DFT results

| Compound | Symmetry | System | experiment | Method | Remark | Result |
|---|---|---|---|---|---|---|
| Zn2SnO4 | Pbam, orthorhombic | (001) biaxial strain, ε = +0.5% | - | LAK | - | calculated band gap Eg 2.20 eV |
| VIrSi2 | Pmc21, orthorhombic | biaxially strained by -3% in the (001) plane, cell otherwise fixed | - | r²SCAN | - | mean density of states in a window of roughly ±0.2 eV centred on EF 0.406 states/eV per atom; mean biaxial stress (tension positive) -18.06 GPa |
| HfTaMoC3 | C2/m | - | - | r²SCAN | doubtful: it includes the strain energy of another functional's geometry | energy relative to the Imm2 ordering -6.129 meV/atom |
| MnFeNi2 | Imm2, orthorhombic | - | - | PET-OMat-S (machine-learned potential) | - | compression modulus 59 GPa |
| Sn5MgO6 | P4mm, tetragonal | (001) biaxial strain, ε = +0.75% | - | r2SCAN+D3(BJ) | - | electron effective mass 0.37 m_0 |
| Ag6InSn | P4/mmm, tetragonal | biaxially strained by +2% in the (100) plane, cell otherwise fixed | - | LDA (VWN) | doubtful | mean density of states in a window of roughly ±0.2 eV centred on EF 0.295 states/eV per atom |
| MgSiAs2 | R-3m, rhombohedral | - | - | PBEsol | - | minimum optical phonon frequency ω_min at the Γ point (imaginary modes negative) 117.9 cm^-1 |
| simple cubic Sb | - | - | - | r²SCAN | - | average Fermi velocity 16.62 10⁵ m/s |
| Sr2OCl2 | Cmmm | - | - | r²SCAN | - | lattice parameter a 5.066 Å; b lattice parameter 13.68 Å; lattice parameter c 3.473 Å; theoretical density 3.618 g/cc; average nearest-neighbour interatomic distance 2.706 Å; minimum distance from O to its nearest neighbors 2.412 Å |
| kesterite Cu2ZnSnSe4 | I-4, tetragonal | (001) biaxial strain, ε = -1.2% | - | PBEsol | - | energy difference ΔE with respect to the unstrained lattice 1.550 meV/atom; mean biaxial stress (tension positive) -0.875 GPa |
| ZnSe | - | under uniaxial strain of +2.4% in the [110] direction, other dimensions fixed | - | Stillinger-Weber (force field) | - | energy difference ΔE with respect to the unstrained lattice 4.323 meV/atom; uniaxial stress σ (positive in tension) 2.599 GPa |
| PtS2 | - | two-dimensional (2D) nanosheet | - | PBEsol | - | average in-plane Young's modulus of the sheet 82.86 N/m |
| InScSTe2 | - | two-dimensional (2D) nanosheet, in-plane εxx = εyy = -2% | - | LDA | - | energy difference ΔE with respect to the unstrained lattice 8.399 meV/atom; mean normal membrane stress (tension positive) -2.263 N/m |
| Cd2ZnI6 | P-3m1 | - | - | PET-OMAD-S+D3(BJ) (machine-learned potential) | - | compression modulus 25 GPa |
| rock-salt CdO | - | - | volume = 12.94 Å³/atom (diffraction) | revPBE+D3(BJ) | - | cell volume per atom 13.3 Å^3/atom |
| In3P2As | Cm, monoclinic | Cm chemical order, 50% hetero-pairs | - | r²SCAN | - | lattice parameter a 15.65 Å; b lattice parameter 4.216 Å; lattice parameter c 10.06 Å; theoretical density 5.004 g/cc; average nearest-neighbour interatomic distance 2.570 Å; cell angle beta (conventional cell) 105.7 degrees |
| Cs4CoGe2O7 | P-1, triclinic | - | - | PBE+U | - | largest local spin magnetic moment μ_spin 2.670 μB |
| TiTaNbCo9 | Amm2 | -4.5% uniaxial strain along [001] | - | r²SCAN | - | calculated band gap Eg 0.00 eV |
| WMoN2 | Imm2, orthorhombic | (010) biaxial strain, ε = +0.8% | - | PBEsol | - | calculated band gap Eg 0.00 eV |
| SnGe | Pmna, orthorhombic | - | - | r²SCAN | - | lattice parameter a 4.315 Å; b lattice parameter 8.718 Å; lattice parameter c 6.098 Å; theoretical density 5.540 g/cc; average nearest-neighbour interatomic distance 2.569 Å; minimum distance from Sn to its nearest neighbors 2.653 Å |
| Tl2SnCl6 | Fm-3m, cubic | biaxially strained by -3.6% in the (001) plane, cell otherwise fixed | - | MACE-MPA-0 (machine-learned potential) | - | energy difference ΔE with respect to the unstrained lattice 8.131 meV/atom; mean biaxial stress (tension positive) -1.415 GPa |
| LaLuY2O6 | Pm, monoclinic | uniaxial strain ε = -2% along [010] | - | PBEsol | doubtful | hole conductivity effective mass (directional harmonic mean) 1.092 m_0 |
| Pt5TlSi | P4/mmm | +2.25% biaxial strain in the (001) plane | - | SevenNet-0 (machine-learned potential) | - | cell volume per atom 16.9 Å^3/atom |
| SiGe | P63/mmc, hexagonal | - | - | PBE | - | mean density of states in a window of roughly ±0.2 eV centred on EF 0.368 states/eV per atom; average Fermi velocity 11.34 10⁵ m/s; modulus of rigidity (Hill average) 25.38 GPa; Hill Young's modulus EH 68.13 GPa; ΔE relative to Imm2 319.9 meV/atom |